First-principles data

rhombohedral ordered HgSe₀.₅Te₀.₅ [#160], (11-20) surface, slab thickness = 6.7 Å by HSEsol → ionization energy 5.6 eV
SiO₂, slab model of the (001) surface, approx. thickness 8 Å, Sn instead of the outermost Si by PBE → ionization energy 4.7 eV
monoclinic Sn₃S₂Se₄ [#8], isolated sheet, 2-layer stack by optB88-vdW (remark: doubtful) → ionization energy 6.1 eV
trigonal PbBrI [#156], isolated sheet, 2-layer stack by LDA (remark: doubtful) → ionization energy 6.8 eV
Li₄NH, slab model of the (001) surface, approx. thickness 10 Å, Na instead of the outermost Li by BLYP → ionization energy 0.9 eV
BaNa2S2 [P-3m1], (11-20) surface, 6.8 Å film by r2SCAN → ionization energy 4.4 eV
orthorhombic ordered Sn₀.₅Si₀.₅O₂ [#65], (010) surface, slab thickness = 9.8 Å by LDA → ionization energy 7.5 eV
tetragonal ordered Hf₀.₅Zr₀.₅O₂ [#88], (110) surface, slab thickness = 5.4 Å by PBEsol → ionization energy 5.3 eV
β-GaS, isolated sheet, number of layers: 1 by HSE06@PBE → ionization energy 6.8 eV; vs measured: GaS (P63/mmc): ionisation energy = 6.5 eV (ultraviolet photoemission in ultrahigh vacuum)
CdZnS2 [P3m1], (11-20) surface, 5.9 Å film by PBE0@PBE → ionization energy 7.2 eV
Al₆TeS₂Se₃, isolated sheet by PBEsol (remark: doubtful) → ionization energy 5.8 eV
orthorhombic YNbO₄ [#44], (010) surface, slab thickness = 6.6 Å by r2SCAN → ionization energy 7.0 eV
In2AlP2As [P3m1], (11-20) surface, 4.1 Å film by HSEsol → ionization energy 6.0 eV
tetragonal ordered Ba₀.₅Sr₀.₅Ti₀.₅Hf₀.₅O₃ [#82], (100) surface, slab thickness = 8.5 Å by PBEsol → ionization energy 6.0 eV
orthorhombic ordered Cd₀.₄Hg₀.₆Se₀.₂Te₀.₈ [#44], (100) surface, slab thickness = 4.6 Å by PBE → ionization energy 5.3 eV
orthorhombic ordered W₀.₅Mo₀.₅Se₁.₅Te₀.₅ [#31], isolated sheet, 2-layer stack by HSE06@PBE (remark: doubtful) → ionization energy 5.4 eV
antifluorite Mg₂Ge [#225], (111) surface, slab thickness = 14.8 Å by rSCAN → ionization energy 3.4 eV
Bi₂Se₃, isolated sheet by PBEsol → ionization energy 5.9 eV
HfTiO4 [Pmn21], (100) surface, 5.8 Å film by PBE → ionization energy 7.7 eV
zinc-blende AlP [F-43m], (110) surface, 5.8 Å film by HSE03 → ionization energy 5.9 eV
orthorhombic BN [#42], isolated sheet, 3-layer stack by rev-vdW-DF2 → ionization energy 5.9 eV
rhombohedral GaAlO₃ [#148], (0001) surface, slab thickness = 17.7 Å by HSE06@PBE → ionization energy 7.9 eV
monoclinic ordered Na₀.₅Li₀.₅SbSe₂ [#8], (010) surface, slab thickness = 5.7 Å by HSE06@PBE → ionization energy 5.2 eV
tetragonal ordered SrZr₀.₅Ti₀.₅O₃ [#87], (100) surface, slab thickness = 11.2 Å by B3LYP → ionization energy 7.2 eV